Calculated properties

- KCu3Se2 (space group C2/m, monoclinic): DFT-r2SCAN average volume per atom 19.6 Å^3/atom
- Mg2BN2Cl (space group C2/c, monoclinic): DFT-r2SCAN average volume per atom 14.9 Å^3/atom [observed: Mg2BN2Cl (Pbca): volume = 14.26 Å³/atom (diffraction)]